compound  space group  system  experimental value  method  remark  result
Ra₂AuInO₄  P4/mmm, tetragonal  Mg incorporated on the Au sublattice, 1 in every 4 substituted  -  RS-DDH  doubtful: the moment doesn't fit the electron count, so bands are partly filled on this k-mesh  theoretical widest gap in the density of states around E_F 1.615 eV; theoretical energy gap between occupied and unoccupied states 0.000 eV; total spin moment per cell 0.750 μ_B; highest spin magnetic moment among all atomic sites 0.043 μ_B
ordered Sn₀.₂₅Ge₀.₇₅S₀.₅Se₀.₅  Cm, monoclinic  -  -  GW (G0W0@r2SCAN)  -  theoretical widest gap in the density of states around E_F 1.322 eV; theoretical energy gap between occupied and unoccupied states 1.322 eV
Cu2ZnI4  I-42m  -  Cu2ZnI4 (I-42m): band gap = 3.1 eV (film, optical absorption)  N12  -  theoretical widest gap in the density of states around E_F 1.926 eV; theoretical energy gap between occupied and unoccupied states 1.926 eV
Be₂CdZn₂Se₅  R3m, rhombohedral  neutral Se self-interstitial, simulation box of 40 atoms  -  PBEsol+D3  -  theoretical widest gap in the density of states around E_F 1.302 eV; theoretical energy gap between occupied and unoccupied states 1.302 eV
LaHCl2  R3m  neutral Cl vacancy (site 1 of 2), 28-atom cell  -  r2SCAN+D3(BJ)-ATM  -  theoretical widest gap in the density of states around E_F 3.347 eV; theoretical energy gap between occupied and unoccupied states 1.051 eV
ordered In₀.₂₅Al₀.₇₅As₀.₅Sb₀.₅  Cmm2, orthorhombic  -  -  HSE06 hybrid DFT  -  theoretical widest gap in the density of states around E_F 1.174 eV; theoretical energy gap between occupied and unoccupied states 1.174 eV
cubic double perovskite Ba₂UZnO₆  -  neutral Zn-on-U antisite, simulation box of 40 atoms  -  B3PW91  -  theoretical widest gap in the density of states around E_F 2.520 eV; theoretical energy gap between occupied and unoccupied states 0.000 eV
Cd7STe6  R3m  -  -  HSE06 hybrid DFT  -  theoretical widest gap in the density of states around E_F 1.176 eV; theoretical energy gap between occupied and unoccupied states 1.176 eV